Computed values

Crystal  Symmetry  Case  experimental value  Method  Result
Ca2BN2Cl  Pnma  -  volume 16.94 Å³/atom (diffraction)  PET-OMat-S (machine-learned potential)  V/N 17.3 A^3/atom
In3Ga2P5 (100)  C2  film thickness 18.0 Å  -  HSE06@PBE  calculated band gap 1.78 eV
Ir4Rh4Ni (110)  I4/mmm  film thickness 11.3 Å  -  r²SCAN  mean NN distance 2.592 Å; extent of the slab's atomic coordinates along the surface normal 9.360 Å; minimum interatomic distance 2.545 Å
MgAg8Sn2  C2/m  (110) surface, 7.9 Å film  -  HSE  electronic DOS in a window of about ±0.2 eV centered on the Fermi energy 0.348 states/eV per atom
SrRh2Zn2  Fmmm  In substituting for Zn (5-fold site), on 1 of 12 sublattice sites  -  r²SCAN  substitution energy -0.42 eV
Cu4C4N4SeS3  R3m  -  -  PET-OMat-S (machine-learned potential)  shear modulus (VRH average) 17.90 GPa; Hill Young's modulus E_H 47.61 GPa; c11 54.88 GPa; c12 26.61 GPa; c13 28.42 GPa; c33 202.8 GPa
K2Te3  Pnma  S substituting for Te (6-fold site), on 1 of 24 sublattice sites  -  r²SCAN  substitution energy 0.23 eV
Mg4La2PtAg (010)  Amm2  film thickness 8.8 Å  -  r²SCAN  E_vac − E_F 3.23 eV
Co2AlSi2  P-3m1  Au substituting for Al, on 1 of 6 sublattice sites  -  DFT-LDA  electronic DOS in a window of about ±0.4 eV centered on the Fermi energy 0.397 states/eV per atom
Ru4SiGe  Pmn21  -  -  GGA-PBEsol  V/N 13.2 A^3/atom
Y5ZrSb6 (010)  C2/m  film thickness 12.8 Å  -  r²SCAN  calculated band gap 0.00 eV
CaY2Se4  P2/m  -  -  DD-RSH-CAM  calculated widest DOS gap near the Fermi level E_F 2.390 eV; calculated highest occupied to lowest unoccupied eigenvalue gap 2.390 eV